We ran DFT-HSE06 on BiRh4P3S4 (R3) and found that its mean atomic volume is 16 Å³ per atom.
We ran DFT-r2SCAN on Al3InO6 (C2/m) and found that its mean atomic volume is 10 Å³ per atom.
We ran DFT-PBEsol on Co6Nb4SiGe (P-6m2) and found that its mean atomic volume is 13 Å³ per atom.
We ran DFT-PBEsol on ordered TaW0.8Mo0.2 (P4/mmm) and found that its mean atomic volume is 16 Å³ per atom.
When Cu3Pd3In2SnSb (Pm) is calculated with DFT-r2SCAN, the mean atomic volume is 18 Å³ per atom.
We ran DFT-r2SCAN on Mn2IrO4 (Cmmm) and found that its mean atomic volume is 11 Å³ per atom.
We ran DFT-r2SCAN on PdCuAl2 (Fm-3m) and found that its mean atomic volume is 14 Å³ per atom.
We ran PET-OMat-S (machine-learned potential) on HfMoN2 (hafnium molybdenum nitride) (Pnma) and found that its mean atomic volume is 11 Å³ per atom.
We ran DFT-HSE06 on Zr2N2S (P-3m1) and found that its mean atomic volume is 14 Å³ per atom. Experiment gives it a volume of 14.43 Å³/atom (diffraction).
We ran DFT-PBEsol on V3B4 (Immm) and found that its mean atomic volume is 8 Å³ per atom. In experiments on it, the volume is 8.62 Å³/atom (295 K, diffraction).
We ran PET-OMat-S (machine-learned potential) on CdHgTeS (Cc) and found that its mean atomic volume is 31 Å³ per atom.
When Hf5C4N (Immm) is calculated with DFT-r2SCAN, the mean atomic volume is 12 Å³ per atom.
When Zr2Ag2In3Sn intermetallic (Fmmm) is calculated with DFT-PBEsol, the mean atomic volume is 20 Å³ per atom.
We ran DFT-PBEsol on ZrWN2 (zirconium tungsten nitride) (P-6) and found that its mean atomic volume is 12 Å³ per atom.
When β-silyl rubidium is calculated with r2SCAN+D3(BJ), the mean atomic volume is 18 Å³ per atom.
When Co2LiIO6 (R3) is calculated with MACE-MPA-0 (machine-learned potential) (remark: doubtful: it relaxed to a cell whose proportions differ from the given one's by over 8%), the mean atomic volume is 11 Å³ per atom.
We ran DFT-PBEsol on ordered Ba0.5Sr0.25Ca0.25 (P4mm) and found that its mean atomic volume is 52 Å³ per atom.
We ran DFT-PBEsol on NiRu4 intermetallic (I4/mmm) and found that its mean atomic volume is 13 Å³ per atom.
We ran DFT-r2SCAN on Cu8GaAl2 (P-1) and found that its mean atomic volume is 12 Å³ per atom.
When ZrSiTe (zirconium silicon telluride) (P4/nmm) is calculated with r2SCAN+D3(BJ), the mean atomic volume is 22 Å³ per atom. As measured, ZrSiTe (P4/nmm) has a volume of 21.66 Å³/atom (295 K, diffraction).
We ran PET-MAD-S 1.6 (machine-learned potential) on WNb2CN2 (P-6m2) and found that its mean atomic volume is 11 Å³ per atom.
When VLaOSe2 (C2/m) is calculated with SevenNet-l3i5 (machine-learned potential), the mean atomic volume is 20 Å³ per atom. In experiments on it, the volume is 19.20 Å³/atom (293 K, diffraction).
When Pb3SnSe4 (lead tin selenide) (C2/m) is calculated with PET-MAD-S 1.6 (machine-learned potential), the mean atomic volume is 29 Å³ per atom.
We ran DFT-HSE06 on Ba5S4Te (I4/m) and found that its mean atomic volume is 35 Å³ per atom.
We ran DFT-PBEsol on Ti2Te3 (titanium telluride) (C2/m) and found that its mean atomic volume is 23 Å³ per atom.
We ran r2SCAN+D3(BJ) on Re2WMoS4Te4 (Cm) and found that its mean atomic volume is 22 Å³ per atom.
We ran PET-OMat-S (machine-learned potential) on AuHf4SiC2 (Amm2) and found that its mean atomic volume is 16 Å³ per atom.
When Ti2NbSi6 (titanium niobium silicide) (C222) is calculated with MACE-MPA-0 (machine-learned potential), the mean atomic volume is 14 Å³ per atom.
When Cd2Ag4Ge2SeSTe6 (Pm) is calculated with DFT-r2SCAN, the mean atomic volume is 30 Å³ per atom.
When GeSiC (Cm) is calculated with DFT-PBEsol, the mean atomic volume is 14 Å³ per atom.
When Ca8As4BrClI2 (P2/m) is calculated with DFT-PBEsol (remark: doubtful: it relaxed to a cell whose proportions differ from the given one's by over 8%), the mean atomic volume is 28 Å³ per atom.
When ScNiSn intermetallic (P-62m) is calculated with DFT-r2SCAN, the mean atomic volume is 18 Å³ per atom. When ScNiSn (Pnma) is measured, the volume is 18.03 Å³/atom (diffraction).